Computed values

Q: What does DFT-PBEsol give for MgNbPBr [Pmm2]?
A: The theoretical density is 3.936 g cm⁻³, the mean nearest-neighbour distance is 2.435 Å, the unit cell dimension a is 3.638 Å, the b is 4.123 Å, the length of lattice vector c is 6.415 Å and the avg. NN distance at the Nb site (4 neighbors) is 2.500 Å.

Q: What does DFT-r2SCAN give for Os₂Ti [P6₃/mmc, hexagonal]?
A: The theoretical density is 15.20 g cm⁻³, the mean nearest-neighbour distance is 2.636 Å, the unit cell dimension a is 5.091 Å, the length of lattice vector c is 8.338 Å and the avg. NN distance at the Ti site (16 neighbors) is 3.016 Å.

Q: What does DFT-PBEsol give for Pt₄Ni₄Ge₃Ti₅ [Pm, monoclinic]?
A: The theoretical density is 10.88 g cm⁻³, the mean nearest-neighbour distance is 2.479 Å, the unit cell dimension a is 4.951 Å, the b is 4.353 Å, the length of lattice vector c is 10.45 Å and the β (conventional cell) is 93.94 °.

Task: estimate the rev-vdW-DF2 result for Ta₂W₂Se₇Te [P3m1, trigonal].
Answer: theoretical density 8.915 g cm⁻³, mean nearest-neighbour distance 2.593 Å, unit cell dimension a 3.404 Å, length of lattice vector c 26.17 Å and avg. NN distance at the Ta site (6 neighbors) 2.597 Å

Q: What does DFT-PBE give for NbTaTiC₃ [P-3m1, trigonal] (P-3m1 order with 33% unlike pairs)?
A: The theoretical density is 9.081 g cm⁻³, the mean nearest-neighbour distance is 2.211 Å, the unit cell dimension a is 3.138 Å and the length of lattice vector c is 15.34 Å.

Q: What does DFT-r2SCAN give for Ga₂NAs [P-4m2, tetragonal]?
A: The theoretical density is 5.747 g cm⁻³, the mean nearest-neighbour distance is 2.140 Å, the unit cell dimension a is 3.608 Å, the length of lattice vector c is 5.069 Å and the min. NN distance for Ga is 2.066 Å.

Task: estimate the DFT-PBEsol result for Co₇Hf₄Ge₆ [Im-3m, cubic] (-1.2% biaxial strain in the (110) plane).
Answer: theoretical density 11.34 g cm⁻³, mean nearest-neighbour distance 2.458 Å, smallest first-neighbour distance of cobalt 2.372 Å, maximum first-shell bond length around cobalt 2.453 Å and (110) out-of-plane strain 0.787 %

Task: estimate the DFT-PBEsol result for AlYN₂ [Pm, monoclinic].
Answer: theoretical density 5.086 g cm⁻³, mean nearest-neighbour distance 2.096 Å, unit cell dimension a 5.883 Å, b 3.114 Å, length of lattice vector c 7.714 Å and β (conventional cell) 94.08 °

Q: What does DFT-PBEsol give for cubic Laves phase V₂Zr?
A: The theoretical density is 6.692 g cm⁻³, the mean nearest-neighbour distance is 2.716 Å, the unit cell dimension a is 7.264 Å and the avg. NN distance at the Zr site (16 neighbors) is 3.045 Å.
As measured, V2Zr (Fd-3m) has a density of 6.4 g/cm³ and a = 7.439 Å (C15).

Task: estimate the DFT-PBEsol result for fluorite-type SnO₂ [Fm-3m, cubic].
Answer: theoretical density 7.616 g cm⁻³, mean nearest-neighbour distance 2.202 Å, unit cell dimension a 5.084 Å and min. NN distance for Sn 2.202 Å
In the lab, SnO2 (tetragonal, P42/mnm) shows a density of 7 g/cm³.

Task: estimate the PBE+D3(BJ) result for ZrSeTe [R3m, rhombohedral].
Answer: theoretical density 6.098 g cm⁻³, mean nearest-neighbour distance 2.766 Å, unit cell dimension a 3.758 Å, length of lattice vector c 19.89 Å and avg. NN distance at the Zr site (6 neighbors) 2.806 Å

Task: estimate the DFT-PBEsol result for AlB₃N₂P₂ [R3m, rhombohedral].
Answer: theoretical density 3.119 g cm⁻³, mean nearest-neighbour distance 1.794 Å, unit cell dimension a 3.044 Å, length of lattice vector c 29.73 Å and avg. NN distance at the P site (4 neighbors) 1.910 Å

Task: estimate the DFT-PBEsol result for SrGeTi₂O₆ [P4mm, tetragonal].
Answer: theoretical density 4.554 g cm⁻³, mean nearest-neighbour distance 1.941 Å, unit cell dimension a 5.317 Å, length of lattice vector c 4.540 Å and avg. NN distance at the Ge site (8 neighbors) 2.530 Å

Q: What does DFT-r2SCAN give for AlY₂InN₄ [P-4m2, tetragonal]?
A: The theoretical density is 5.226 g cm⁻³, the mean nearest-neighbour distance is 2.122 Å, the unit cell dimension a is 3.728 Å, the length of lattice vector c is 8.590 Å and the avg. NN distance at the Y site (4 neighbors) is 2.253 Å.

Q: What does DFT-PBE give for Hf₂PbBaO₆ [I-42m, tetragonal]?
A: The theoretical density is 9.134 g cm⁻³, the mean nearest-neighbour distance is 2.232 Å, the unit cell dimension a is 5.881 Å, the length of lattice vector c is 8.383 Å and the avg. NN distance at the Pb site (12 neighbors) is 2.951 Å.

Q: What does DFT-PBEsol give for Ta₂Sn₂Pb₄O₁₃ [Imm2, orthorhombic]?
A: The theoretical density is 9.073 g cm⁻³, the mean nearest-neighbour distance is 2.069 Å, the unit cell dimension a is 7.458 Å, the b is 7.527 Å, the length of lattice vector c is 10.67 Å and the avg. NN distance at the Ta site (5 neighbors) is 1.979 Å.

Task: estimate the DFT-r2SCAN result for BiHgCaF [P4/nmm, tetragonal].
Answer: theoretical density 8.399 g cm⁻³, mean nearest-neighbour distance 2.730 Å, unit cell dimension a 4.400 Å, length of lattice vector c 9.574 Å and avg. NN distance at the Hg site (8 neighbors) 3.059 Å

Q: What does DFT-PBEsol give for BiBaS₂Br [I4mm, tetragonal]?
A: The theoretical density is 5.183 g cm⁻³, the mean nearest-neighbour distance is 2.912 Å, the unit cell dimension a is 4.688 Å, the length of lattice vector c is 14.29 Å and the avg. NN distance at the S site (2 neighbors) is 2.646 Å.

Task: estimate the DFT (LDA) result for rock-salt TaC [Fm-3m].
Answer: theoretical density 14.90 g cm⁻³, mean nearest-neighbour distance 2.207 Å, unit cell dimension a 4.414 Å and min. NN distance for Ta 2.207 Å
Measurements on TaC (Fm-3m) find a density of 14.48 g/cm³ (theoretical (fully dense)) and a = 4.453 Å (polycrystal, X-ray diffraction).

Q: What does DFT-PBEsol give for Ga3AlP2Sb2 [Pmm2]?
A: The theoretical density is 4.644 g cm⁻³, the mean nearest-neighbour distance is 2.461 Å, the unit cell dimension a is 4.083 Å, the b is 4.086 Å, the length of lattice vector c is 11.61 Å and the avg. NN distance at the P site (4 neighbors) is 2.417 Å.

Task: estimate the DFT-PBE result for Zn₃MgS₄ [R-3m, rhombohedral].
Answer: theoretical density 4.272 g cm⁻³, mean nearest-neighbour distance 2.561 Å, unit cell dimension a 3.634 Å, length of lattice vector c 35.55 Å and avg. NN distance at the S site (6 neighbors) 2.568 Å

Task: estimate the PBE+D3(BJ) result for SbTaC₂ [P3m1, trigonal].
Answer: theoretical density 7.981 g cm⁻³, mean nearest-neighbour distance 2.111 Å, unit cell dimension a 3.423 Å, length of lattice vector c 20.10 Å and mean distance between the Sb site and its first-shell neighbors 2.190 Å

Q: What does DFT-PBE give for AgAuNb₂Sc₂ [P-1, triclinic] (C2/m order)?
A: The theoretical density is 8.241 g cm⁻³ and the mean nearest-neighbour distance is 2.884 Å.

Task: estimate the DFT-PBE result for Tl₂V₃Ti₃C₂ [P-4m2, tetragonal].
Answer: theoretical density 8.360 g cm⁻³, mean nearest-neighbour distance 2.244 Å, unit cell dimension a 4.178 Å, length of lattice vector c 8.297 Å and avg. NN distance at the Ti site (2 neighbors) 2.096 Å